DFT results

Calculations on LiGeTe2 [#2] with DFT-r2SCAN yield a K_0 of 19 GPa.

With DFT-PBEsol, we obtain for In6Hg3P5S4 [#119] a magnetization M of 0.00 μ_B/atom.

With DFT-r2SCAN, we obtain for AgPtRhO4 [Imma] a mass density of 8.89 g/cc, an E_compound − E_competing phases of 41 meV/atom and an E_coh of 4.27 eV/atom.

With DFT-r2SCAN, we obtain for Ru2HfSi [Fm-3m] a shear elastic modulus of 122 GPa and a Young modulus of 314 GPa.

Calculations on Ga3Hg2Cu3Si4Te16 [#81] (temperature: 300) with DFT-r2SCAN yield a lattice contribution to the thermal conductivity at room temperature, maximized over direction (Boltzmann equation, r2SCAN functional) of 1.89 W/m-K, an isotopically pure average lattice thermal conductivity at room temperature (r2SCAN, BTE) of 1.59 W/m-K, a four-phonon contribution to the total scattering rate of heat-carrying phonons at room temperature (BTE, r2SCAN) of 12.0 %, a mean free path above which phonons carry half of the heat at room temperature (Boltzmann transport, r²SCAN) of 95.3 nm, a lattice thermal conductivity along the a axis at room temperature from the Boltzmann transport equation with r2SCAN of 1.42 W/m-K and a BTE-calculated b-direction phonon thermal conductivity κ_ph at room temperature in r2SCAN of 1.42 W/m-K.

Calculations on AlZr3B5 [#155] with DFT-r2SCAN yield a mass density of 5.66 g/cc, an E_coh of 6.50 eV/atom and a total density of states (TDOS) at E_F of 0.11 per eV per atom.

Calculations on Ti7Si4N13 [#166] with DFT-r2SCAN yield a lowest plasma energy ħω_p over all polarisations of 0.01 eV, a solar absorptance of a flat surface of 49 %, a light transmittance τ_v of a layer of thickness 200 nm under daylight illumination of 3 %, a reflectivity at 555 nm of 19 % and a polarization contrast in reflectance at 555 nm of 7 points.

Calculations on La4BaSi3O13 [#173] with DFT-HSE06 yield a calculated min. direct gap of 6.46 eV.

Calculations on the (20-21) surface of LiScGe [P-62m] with DFT-r2SCAN yield a surface energy σ of 1.24 J m-2.

With DFT-HSE06, we obtain for ordered Mg0.5Zn0.5O [#156] a calculated VBM–CBM gap of 3.37 eV. Measurements on Mg0.5Zn0.5O (alloy, P63mc) find a band gap of 4.5 eV (film).

With DFT-r2SCAN, we obtain for LaLuB2O6 [#11] a V/N of 11.7 Å³/atom.

With DFT-r2SCAN, we obtain for the (21-1) facet of MoZr5 [#12] a surface energy σ of 1.78 J m-2.

Calculations on In2TlKTeSe3 [#4] (temperature: 300) with Boltzmann equation in r2SCAN+rVV10 yield an average κ_L at room temperature (BTE, r2SCAN) of 0.55 W/m-K, a lattice thermal conductivity along the least conductive direction at room temperature (BTE, r2SCAN) of 0.33 W/m-K, a max-to-min anisotropy ratio of the phonon thermal conductivity at room temperature from r²SCAN BTE calculations of 2.92, a r2SCAN BTE mode-averaged phonon linewidth normalized by frequency at room temperature of 4.20 % and a proportion of κ_L due to wave-like phonon tunnelling at room temperature (Boltzmann equation, r2SCAN) of 20.00 %.

With DFT-r2SCAN, we obtain for the (11-23) facet of Pt3B2 [#167] a surface energy σ of 1.42 J m-2.

Calculations on Au3Sc3Sb4 [#220] with HSEsol yield a formation energy from the elements of -0.73 eV/atom.

With r2SCAN+rVV10, we obtain for the (132) surface of Cd3ZnSn4As8 [P-4] a surface energy σ of 0.79 J m-2.

Calculations on palladium hydride [#160] with DFT-r2SCAN yield a V/N of 9.2 Å³/atom. In the lab, PdH (Fm-3m) shows a volume of 8.52 Å³/atom (diffraction).

With r2SCAN+U, with HSE06's ε∞, we obtain for perovskite yttrium orthoferrite a highest Γ-point phonon frequency including LO–TO splitting of 672 1/cm.

Calculations on thorium silicate [#14] with DFT-r2SCAN yield a formation energy from the elements of -3.62 eV/atom. Experiment gives ThSiO4 (P21/c) a formation enthalpy of -2111 kJ/mol (by oxide melt solution calorimetry).

Calculations on anti-rutile dititanium nitride with DFT-PBEsol yield a mass density of 5.05 g/cc, an E_compound − E_competing phases of -63 meV/atom and a total density of states (TDOS) at E_F of 0.48 per eV per atom. Experiment gives it a density of 4.913 g/cm³ (X-ray density).

Calculations on Mo3Ta2Lu2Ca3O20 [#15] with DFT-HSE06 yield a formation energy from the elements of -2.86 eV/atom.

With DFT-HSE06, we obtain for Na2Mg2Al(PO4)3 [Iba2] a calculated min. direct gap of 6.95 eV.

With DFT-r2SCAN, we obtain for NiAs-type nickel(II) telluride [#194] a shear elastic modulus of 34 GPa and a Young modulus of 85 GPa.

Calculations on PtSiS [Pca21] with DFT-r2SCAN yield a Debye sound velocity of 3.57 km/s, a highest acoustic velocity v_max over all propagation directions of 6.23 km/s, a lowest elastic wave velocity along any direction of 2.87 km/s, a longitudinal acoustic impedance of the polycrystalline aggregate of 48.9 MRayl and an amorphous limit of the lattice thermal conductivity at room temperature from the Cahill model of 0.93 W/m-K.

With DFT-r2SCAN, we obtain for the (001) facet of TiMgK2Si2 [#115] a valence band maximum below the vacuum level of 1.57 eV.

Calculations on K3TaNb2O12B2 [#8] with DFT-HSE06 yield a calculated VBM–CBM gap of 3.86 eV.

With DFT-r2SCAN, we obtain for the (10-11) facet of IrSc2Ba3O9 [#164] a surface energy σ of 1.30 J m-2.

Calculations on ordered Ga0.5Al0.5Ge0.5Si0.5As [#156] with DFT-r2SCAN yield a lattice contribution to the thermal conductivity at room temperature, maximized over direction (Boltzmann equation, r2SCAN functional) of 52.88 W/m-K.

With r2SCAN+rVV10, we obtain for the (21-30) facet of MgLi2B3 [#194] an E_vac − E_F of 3.19 eV.

Calculations on ordered NaW0.5Mo0.5O3 [#225] with DFT-r2SCAN yield a calculated VBM–CBM gap of 0.00 eV.

With r2SCAN+rVV10, we obtain for BeB2S4 [#82] a magnetization M of 0.00 μ_B/atom.

Calculations on Hg9Lu2Ge4F24 [#2] with r2SCAN+D4 yield a shear elastic modulus of 6 GPa and a Young modulus of 18 GPa.